Compound, Symmetry, System, measured, Method, Remark, Result
PdPt₃Ni₄Si₈ (palladium platinum nickel silicide), "Pm, no. 6", external pressure of 5 GPa, -, DFT (PBEsol), -, longest Si–X distance (X = first-shell neighbor) 2.805 Å; relative volume variation -2.513 %
NaSb, P4/mmm, on the lattice of NaBi, -, DFT (PBEsol), without LO-TO splitting, maximum zone-center phonon frequency (no LO-TO splitting) 161 cm-1
ilmenite-type MnO₃Sn, -, "(0001) in-plane biaxial strain of +3%, no out-of-plane cell relaxation", -, DFT-LDA, -, largest single-site spin moment (m_max) 4.744 μ_B
Co2TiAl4, Cm, -2.25% uniaxial strain along [001], -, r2SCAN meta-GGA, -, average volume per atom 13.2 Å³ per atom
Sn2SSe, -, sheet, -, DFT (PBE), -, lowest optical phonon frequency at Γ (imaginary shown as negative) 50.38 cm-1
Cd3MnAs2I2, P3m1, +1% uniaxial strain along [1-100], -, DFT (PBEsol), -, magnetic moment 0.62 μB/atom
AlBGaN₃, "Cm, no. 8", -, -, DFT-LDA, doubtful, hole conductivity effective mass (directional harmonic mean) 0.897 mₑ
tetragonal MgO₆Sr₂W, -, -, "band gap = 3.6 eV (powder, diffuse reflectance)", DFT-LDA, -, calculated VBM–CBM gap 3.03 eV
S₂SeTe₃Zn₆, "P31m, no. 157", under biaxial strain of +1.6% in the (0001) plane, -, HSE06@PBE, -, calculated minimum vertical band gap 1.188 eV
AlN (aluminum nitride), -, -, volume = 10.43 Å³/atom (diffraction), AM05, -, average volume per atom 10.5 Å³ per atom
C₃GeSn₄, "P3m1, no. 156", -, -, rVV10, -, ΔEf 0.75 eV per atom
zinc-blende BiGa, -, -, -, DFT (PBE), -, lattice parameter along the a axis 6.452 Å; mass density 6.891 g/cm^3; mean nearest-neighbour (NN) spacing 2.794 Å; d_min(Bi–first shell) 2.794 Å; longest Bi–X distance (X = first-shell neighbor) 2.794 Å
O₆PtSr₂Te, "I4/m, no. 87", -, -, DFT (PBE), doubtful: the gap is so narrow that the bands may be crossed or inverted, calculated minimum vertical band gap 0.166 eV
La2ScInO6, P21/c, +1.2% biaxial strain in the (001) plane, -, MACE-MPA-0 (machine-learned potential), -, average volume per atom 14.1 Å³ per atom
Li₂NbO₆P, "R3, no. 146", -, -, MACE-MPA-0 (machine-learned potential), without LO-TO splitting, maximum zone-center phonon frequency (no LO-TO splitting) 771 cm-1
Co-Fe-Pd-Ni compound CoFePd₃Ni₃, "P4̄m2, no. 115", -, -, DFT (PBEsol), -, average volume per atom 12.2 Å³ per atom
Pd₃Ni₃Mn₂N₂ (palladium nickel manganese nitride), "P4mm, no. 99", -0.8% strain applied along the [001] axis, -, DFT (PBE), -, magnetic moment 1.01 μB/atom
AlHO₂, -, "2D sheet, uniaxially strained in-plane by -1.2%, normal to a shortest lattice vector", -, r2SCAN+D4, -, conduction band minimum below the vacuum level 0.97 eV
BiO₄Sb, "Cmcm, no. 63", -, "BiO4Sb (C2/c): volume = 12.86 Å³/atom (293 K, diffraction)", DFT-LDA, -, average volume per atom 13.4 Å³ per atom
WTiMo₂Te₈ (tungsten titanium molybdenum telluride), "Pmm2, no. 25", +0.75% strain applied along the [100] axis, -, rev-vdW-DF2, -, average volume per atom 25.6 Å³ per atom
AlSb, F-43m, on the lattice of GaSb, "unstrained AlSb (F-43m): shear modulus = 32.5 GPa (isotropic average), Young's modulus = 83 GPa (polycrystal, 298 K), C44 = 40.76 GPa; unstrained AlSb (cubic, F-43m): C11 = 87.7 GPa; unstrained AlSb (zinc blende, F-43m): C12 = 43.41 GPa (300 K)", r2SCAN meta-GGA, -, polycrystalline shear modulus in the Voigt-Reuss-Hill approximation 32.62 GPa; aggregate Young's modulus Y (VRH) 83.26 GPa; C11 91.99 GPa; C12 47.03 GPa; C44 41.87 GPa
C₄Si₃Ta, "Pm, no. 6", at the lattice parameters of GeSi₃C₄, -, DFT (PBEsol), -, density of states within about 0.2 eV of the Fermi energy 0.330 states/eV per atom
Mn₂Ir₄HgGe (manganese iridium mercury germanide), "R3̄m, no. 166", under biaxial strain of -1.5% in the (0001) plane, -, r2SCAN meta-GGA, -, magnetic moment 1.04 μB/atom
MoReS₄ (molybdenum rhenium sulfide), "P3̄m1, no. 164", external pressure of 2 GPa, -, PBE+D3(BJ), -, lattice parameter along the a axis 3.119 Å; lattice parameter c 23.46 Å; mass density 6.899 g/cm^3; mean nearest-neighbour (NN) spacing 2.390 Å; d_min(S–first shell) 2.380 Å; longest S–X distance (X = first-shell neighbor) 2.411 Å